{"formula": "magnesium selenate (MgSeO4)", "sg": "#82", "xc": "DFT-r2SCAN", "remark": "without LO-TO splitting", "highest zone-center phonon frequency [cm⁻¹]": 915}
{"formula": "AgGa3As2Se2", "sg": "#115", "case": "+2.4% biaxial strain in the (110) plane, other dimensions held", "xc": "DFT-r2SCAN", "remark": "without LO-TO splitting", "highest zone-center phonon frequency [cm⁻¹]": 266}
{"formula": "ZnIn3SbTe4", "sg": "P1", "case": "on the lattice of ZnIn3AsTe4", "xc": "PET-OMat-S+D3(BJ) (machine-learned potential)", "remark": "without LO-TO splitting", "highest zone-center phonon frequency [cm⁻¹]": 198}
{"formula": "InGa6P7", "sg": "#160", "case": "at 6 GPa", "xc": "DFT-r2SCAN", "remark": "without LO-TO splitting", "highest zone-center phonon frequency [cm⁻¹]": 422}
{"formula": "ordered RbGaSi0.5Ge0.5", "sg": "#187", "case": "+3% biaxial strain in the (0001) plane", "xc": "DFT-r2SCAN", "remark": "without LO-TO splitting", "highest zone-center phonon frequency [cm⁻¹]": 314}
{"formula": "ordered Ga0.5Al0.5P", "sg": "#115", "case": "at 6 GPa", "xc": "DFT-PBEsol", "remark": "without LO-TO splitting", "highest zone-center phonon frequency [cm⁻¹]": 470}
{"formula": "Sb3InSe2S2Te2", "sg": "#8", "case": "on the lattice of Sb3GaSe2S2Te2", "xc": "r²SCAN+D3(BJ)", "remark": "without LO-TO splitting", "highest zone-center phonon frequency [cm⁻¹]": 263}
{"formula": "ordered Zn0.5Cd0.25Hg0.25S0.75Se0.25", "sg": "#38", "case": "+1.5% biaxial strain in the (100) plane", "xc": "Stillinger-Weber (force field)", "remark": "without LO-TO splitting", "highest zone-center phonon frequency [cm⁻¹]": 426}
{"formula": "Cs4Sn3PbSb4", "sg": "#156", "case": "-2.4% biaxial strain in the (10-10) plane", "xc": "SevenNet-0 (machine-learned potential)", "remark": "without LO-TO splitting", "highest zone-center phonon frequency [cm⁻¹]": 133}
{"formula": "Ga2O3", "sg": "Pbcn", "xc": "MACE-MPA-0 (machine-learned potential)", "remark": "without LO-TO splitting", "highest zone-center phonon frequency [cm⁻¹]": 680, "measured": "Ga2O3 (C2/m): highest zone-centre phonon = 767 cm⁻¹ (at room temperature, by Raman scattering, on a single crystal)"}
{"formula": "SrCaAgAs", "sg": "#216", "xc": "AM05", "remark": "without LO-TO splitting", "highest zone-center phonon frequency [cm⁻¹]": 157}
{"formula": "PdAuIn4", "sg": "#123", "xc": "PET-OMat-S (machine-learned potential)", "remark": "without LO-TO splitting", "highest zone-center phonon frequency [cm⁻¹]": 155}
{"formula": "ScPdAs", "sg": "#216", "xc": "DFT (LDA)", "remark": "without LO-TO splitting", "highest zone-center phonon frequency [cm⁻¹]": 243}
{"formula": "WMo2AlC2", "sg": "#194", "xc": "DFT-PBEsol", "remark": "without LO-TO splitting", "highest zone-center phonon frequency [cm⁻¹]": 666}
{"formula": "ordered Ga0.8Al0.2P0.4As0.6", "sg": "#160", "xc": "DFT-r2SCAN", "remark": "without LO-TO splitting", "highest zone-center phonon frequency [cm⁻¹]": 418}
{"formula": "LiH4WNS4", "sg": "#82", "xc": "rVV10", "remark": "without LO-TO splitting", "highest zone-center phonon frequency [cm⁻¹]": 3246}
{"formula": "FeMn3B2", "sg": "#42", "case": "+2% biaxial strain in the (001) plane", "xc": "DFT-HSE06", "remark": "without LO-TO splitting", "highest zone-center phonon frequency [cm⁻¹]": 647}
{"formula": "ordered Cs1.5K0.5LiP", "sg": "#6", "case": "+1.12% shear strain between [001] and [010]", "xc": "DFT-PBEsol", "remark": "without LO-TO splitting", "highest zone-center phonon frequency [cm⁻¹]": 506}
{"formula": "IO2F", "sg": "Cc", "case": "+3% biaxial strain in the (010) plane, other dimensions held", "xc": "r²SCAN+D3(BJ)", "remark": "doubtful: it relaxed to a cell whose proportions differ from the given one's by over 8%; without LO-TO splitting", "highest zone-center phonon frequency [cm⁻¹]": 893}
{"formula": "MoAu3", "sg": "#166", "case": "on the lattice of MoPd3", "xc": "DFT-PBEsol", "remark": "without LO-TO splitting", "highest zone-center phonon frequency [cm⁻¹]": 261}
{"formula": "hexagonal Sc3In", "sg": "#194", "xc": "DFT-PBEsol", "remark": "without LO-TO splitting", "highest zone-center phonon frequency [cm⁻¹]": 248}
{"formula": "CsCl-type NiMn", "case": "+1.5% uniaxial strain along [111]", "xc": "DFT-HSE06", "remark": "without LO-TO splitting", "highest zone-center phonon frequency [cm⁻¹]": 257}
{"formula": "HfZr2SiO8", "sg": "P-42m", "xc": "MACE-MPA-0 (machine-learned potential)", "remark": "without LO-TO splitting", "highest zone-center phonon frequency [cm⁻¹]": 766}
{"formula": "ordered ZnS0.2Te0.8", "sg": "#119", "xc": "DFT-r2SCAN", "remark": "without LO-TO splitting", "highest zone-center phonon frequency [cm⁻¹]": 266}
{"formula": "CdHfN2", "sg": "#166", "case": "+1.6% biaxial strain in the (0001) plane", "xc": "DFT-PBEsol", "remark": "without LO-TO splitting", "highest zone-center phonon frequency [cm⁻¹]": 579}
{"formula": "AgHgInS3", "sg": "Cm", "xc": "DFT-PBEsol", "remark": "without LO-TO splitting", "highest zone-center phonon frequency [cm⁻¹]": 320}
{"formula": "TiNbVW", "sg": "#216", "case": "at 1.5 GPa", "xc": "DFT-PBEsol", "remark": "without LO-TO splitting", "highest zone-center phonon frequency [cm⁻¹]": 245}
{"formula": "In5AlAs3Sb3", "sg": "#156", "xc": "PET-MAD-S 1.6 (machine-learned potential)", "remark": "without LO-TO splitting", "highest zone-center phonon frequency [cm⁻¹]": 345}
{"formula": "chalcopyrite magnesium silicon nitride", "sg": "#122", "xc": "DFT-PBEsol", "remark": "without LO-TO splitting", "highest zone-center phonon frequency [cm⁻¹]": 866, "measured": "MgSiN2 (wurtzite-derived orthorhombic, Pna21): highest zone-centre phonon = 1026 cm⁻¹ (powder, Raman)"}
{"formula": "ordered Mg0.5Cd0.25Zn0.25Te", "sg": "#160", "xc": "DFT-HSE06", "remark": "without LO-TO splitting", "highest zone-center phonon frequency [cm⁻¹]": 282}
{"formula": "Ga4Al4TeSe7", "sg": "P3m1", "xc": "PET-MAD-S 1.6+D3(BJ) (machine-learned potential)", "remark": "without LO-TO splitting", "highest zone-center phonon frequency [cm⁻¹]": 441}
{"formula": "ordered Ge0.375Si0.625", "sg": "#121", "xc": "DFT-r2SCAN", "remark": "without LO-TO splitting", "highest zone-center phonon frequency [cm⁻¹]": 480}